Calculated properties

PBEsol gives a sheet of Sn2Ge2P2IBr (remark: doubtful) an electron affinity of 4.34 eV.

PBE predicts that S (C2/m) (remark: doubtful) has a density of states within about 0.2 eV of the Fermi level of 0.407 states/eV per atom.

r2SCAN gives RbTa2O5 (Cmmm) a density of states within about 0.4 eV of the Fermi level of 0.174 states/eV per atom.

CHGNet 0.3.0 (machine-learned potential) predicts that In (Cmme) (at 1 GPa) (remark: doubtful) has a shear modulus (Hill average) of 3.63 GPa, a Young's modulus (Hill average) of 10.59 GPa, a Poisson's ratio (Hill average) of 0.459, a longitudinal speed of sound in a polycrystal of 2.606 km/s, a transverse speed of sound in a polycrystal of 0.716 km/s and an elastic Debye temperature of 81.13 K. As measured, In (A6 (tetragonal), I4/mmm) at ambient pressure has a longitudinal speed of sound of 2460 m/s and a transverse speed of sound of 710 m/s. As measured, In (A6, I4/mmm) at ambient pressure has a shear modulus of 3.68 GPa. As measured, In (I4/mmm) at ambient pressure has a Debye temperature of 108 K (compiled low-temperature limit). As measured, In (body-centred tetragonal, I4/mmm) at ambient pressure has a Young's modulus of 10.6 GPa (293 K). As measured, In (tetragonal, I4/mmm) at ambient pressure has a Poisson's ratio of 0.45.

r2SCAN+D3(BJ) gives Sb4Se3Te3 (P-1) (+2% biaxial strain in the (001) plane, other dimensions held) a mean distance to the nearest neighbour of 2.889 Å, a shortest distance from Se to its first shell of neighbours of 2.773 Å and a longest distance from Se to its first shell of neighbours of 3.168 Å.

WC predicts that MnFePd$_6$ (#123) has a magnetic moment of 1.08 μB/atom.

PBE0@PBE gives SrIn$_2$SbP (#186) (uniaxial strain ∥ [0001]: +1.5%, transverse dimensions constant) (remark: doubtful: the step to a band edge, which was taken from another method's bands, may not hold here) a theoretical band gap of 0.54 eV.

PBE+D3(BJ) predicts that Na$_5$PF$_2$ (#123) (pressurized to 12 GPa) (remark: doubtful) has a density of states within about 0.2 eV of the Fermi level of 0.118 states/eV per atom.

r2SCAN gives Nb$_4$P$_2$O (#187) a volume of 15.7 Å³/atom.

revTPSS gives Hf$_2$TaC$_3$ (#164) a density of states within about 0.2 eV of the Fermi level of 0.227 states/eV per atom.

PBE predicts that PdHgPb$_4$ (#97) has a lowest optical phonon at the zone centre (negative if imaginary) of 14.01 cm⁻¹.

LDA gives cubic magnesium germanide a volume of 21.3 Å³/atom.

PBE predicts that SbGaN$_2$ (#156) (remark: doubtful: it includes the strain energy of another functional's geometry) has a formation energy of 0.32 eV/atom.

LDA gives BaZnVO₄ (I4mm, tetragonal) (10 GPa) a change in volume of -8.435 %.

r2SCAN gives Ni2SO (P4/mmm) (remark: doubtful) a density of states within about 0.2 eV of the Fermi level of 0.751 states/eV per atom and a mean Fermi velocity of 4.908 10⁵ m/s.

GLLB-SC gives a two-dimensional (2D) nanosheet of cadmium selenide a theoretical smallest direct gap of 2.037 eV.

PET-MAD-S 1.6+D3(BJ) (machine-learned potential) predicts that CaGeF4 (P4/nmm) (remark: without LO-TO splitting) has a highest zone-center phonon of 531 cm-1.

LDA predicts that Ge3Si (P-6m2) has a lowest optical phonon at the zone centre (negative if imaginary) of 50.71 cm⁻¹.

r2SCAN gives MnSnTa$_2$O$_8$ (#12) a largest spin moment on one atom of 4.420 μB.

PBEsol predicts that ZnSiSb$_2$ (#123) (remark: doubtful) has a mean Fermi velocity of 10.53 10⁵ m/s.

PBE0@PBE predicts that Pb$_2$ZrSnO$_6$ (#99) has a theoretical smallest direct gap of 4.401 eV.

r2SCAN+SOC gives Ta (Im-3m) a density of states within about 0.2 eV of the Fermi level of 1.273 states/eV per atom and a mean Fermi velocity of 6.192 10⁵ m/s.

LDA gives hexagonal ditantalum nitride (#162) a volume of 12.8 Å³/atom.

LDA predicts that Ga3P2Sb (P3m1) has a bulk modulus of 73 GPa.